| compound | space group | theory | remark | result | observed |
|---|---|---|---|---|---|
| CsYSiS$_{4}$ | P2$_{1}$2$_{1}$2$_{1}$, orthorhombic | HSEsol | - | calculated E$_{g}$ (direct) 3.89 eV; mass per unit volume 3.42 g/cc; energy relative to competing phases -45 meV atom⁻¹ | CsYSiS4 (orthorhombic): density 3.389 g/cm³ (calculated from X-ray cell) |
| rubidium cobalt sulfide Rb$_{3}$CoS$_{3}$ | P6$_{3}$/m, hexagonal | r2SCAN | - | formation enthalpy -1.02 eV per atom | - |
| SF$_{2}$ | P4$_{1}$2$_{1}$2, tetragonal | r2SCAN+D4 | - | mass per unit volume 2.16 g/cc; energy relative to competing phases 413 meV atom⁻¹ | - |
| tungsten selenide WSe$_{2}$ | P6$_{3}$/mmc, hexagonal | PBE | - | formation enthalpy -0.56 eV per atom | formation enthalpy -185.3 kJ/mol (298 K) |
| sodium manganese chloride Na$_{2}$Mn$_{3}$Cl$_{8}$ | C2/m, monoclinic | r2SCAN | - | highest magnetic moment on any atom 4.44 μ_B; magnetization 0.00 T; E(lowest non-FM order) − E(FM) -35 meV per magnetic atom | - |
| Mn4FeCoAl2 | P-4m2 | r2SCAN+rVV10 | - | V/N 12.7 Å³ per atom | - |
| Cs4BiSbCl12 | R-3m | r2SCAN+rVV10 | - | formation enthalpy -1.72 eV per atom | - |
| magnesium manganese arsenide Mg$_{2}$MnAs$_{2}$ | Ibam, orthorhombic | r2SCAN | - | formation enthalpy -0.65 eV per atom | - |
| lithium copper fluoride Li$_{2}$CuF$_{4}$ | Cmce, orthorhombic | r2SCAN | - | V/N 10.7 Å³ per atom | - |
| PICl6 | P1 | r2SCAN+D4 | - | formation enthalpy -0.62 eV per atom | - |
| Gd-Ni-Ir-Ga compound Gd$_{3}$Ni$_{3}$IrGa$_{2}$ | C2/m, monoclinic | r2SCAN | - | V/N 17.0 Å³ per atom | - |
| silver chromium oxide AgCrO$_{4}$ | C2/c, monoclinic | r2SCAN+U | - | highest magnetic moment on any atom 0.27 μ_B; magnetization 0.00 T; E(lowest non-FM order) − E(FM) -17 meV per magnetic atom | - |
| BaBOF$_{3}$ | P4$_{1}$2$_{1}$2, tetragonal | r2SCAN | - | V/N 12.7 Å³ per atom | BaBOF3 (Pnma): volume 14.17 Å³/atom (diffraction) |
| sodium yttrium copper germanide NaY$_{2}$CuGe$_{2}$ | Pmc2$_{1}$, orthorhombic | PBEsol | - | mass per unit volume 5.62 g/cc; density of states at the Fermi energy 0.19 per eV per atom | - |
| BiCdSe$_{2}$Br | C2/m, monoclinic | r2SCAN+rVV10 | - | V/N 27.2 Å³ per atom | BiCdSe2Br (Pnma): volume 27.14 Å³/atom (293 K, diffraction) |
| NaTaWO6 | I4/mmm | r2SCAN | - | calculated E$_{g}$ (direct) 1.79 eV | - |
| Li-Mg-Sn compound LiMgSn | P-62m, hexagonal | PBE | - | formation enthalpy -0.30 eV per atom | - |
| Ca4MgO5 | R-3m | HSE06 | - | calculated E$_{g}$ (direct) 5.99 eV | - |
| thallium gold sulfide TlAuS$_{2}$ | P4/mbm, tetragonal | HSEsol | - | calculated E$_{g}$ (direct) 1.16 eV; calculated band gap including spin-orbit coupling 0.34 eV; mass per unit volume 7.96 g/cc; energy relative to competing phases 33 meV atom⁻¹ | - |
| Li$_{3}$Lu$_{3}$Te$_{2}$O$_{12}$ | P1, triclinic | HSE06 | - | V/N 11.3 Å³ per atom | - |
| potassium beryllium hydride KBe$_{2}$H$_{5}$ | P6mm, hexagonal | r2SCAN | - | calculated VBM–CBM gap 3.77 eV | - |
| thallium hafnium selenide Tl$_{2}$HfSe$_{3}$ | P2$_{1}$/m, monoclinic | PBE | - | V/N 29.6 Å³ per atom | volume 27.78 Å³/atom (296 K, diffraction) |
| sodium manganese oxide NaMn$_{2}$O$_{4}$ | P2$_{1}$, monoclinic | r2SCAN+U | - | V/N 10.0 Å³ per atom | - |
| CaGd$_{3}$SbO$_{4}$ | Cm, monoclinic | PBE | - | formation enthalpy -2.84 eV per atom | - |
| cesium barium chloride CsBaCl$_{3}$ | Pnma, orthorhombic | PBE | - | mass per unit volume 3.44 g/cc; energy relative to competing phases 23 meV atom⁻¹; cohesive energy 3.74 eV per atom | - |
| CuAl2-type Ta$_{2}$Ni | - | r2SCAN | - | rigidity modulus 98.2 GPa; Young's modulus 258 GPa | - |
| alpha-RbAlF$_{4}$ | P4/mbm, tetragonal | HSE06 | - | magnetic moment per atom 0.00 μ_B/atom | - |
| neodymium tin antimonide NdSnSb$_{3}$ | C2/m, monoclinic | r2SCAN+rVV10 | - | mass per unit volume 7.21 g/cc; energy relative to competing phases 38 meV atom⁻¹; density of states at the Fermi energy 0.30 per eV per atom | - |
| potassium lead oxide K$_{4}$PbO$_{3}$ | P2$_{1}$, monoclinic | r2SCAN | - | V/N 21.5 Å³ per atom | K4PbO3 (Pbca): volume 21.81 Å³/atom (diffraction) |
| C$_{5}$H$_{8}$N$_{2}$Cl$_{2}$ | Cmcm, orthorhombic | r2SCAN+D4 | - | calculated VBM–CBM gap 3.99 eV | - |
| lanthanum chromium fluoride LaCrF$_{6}$ | R-3m, rhombohedral | r2SCAN+U | - | highest magnetic moment on any atom 2.39 μ_B; magnetization 0.36 T; E(lowest non-FM order) − E(FM) 0.0 meV per magnetic atom | - |
| fergusonite NdNbO$_{4}$ | - | r2SCAN | 4f levels left out | calculated E$_{g}$ (direct) 4.30 eV | - |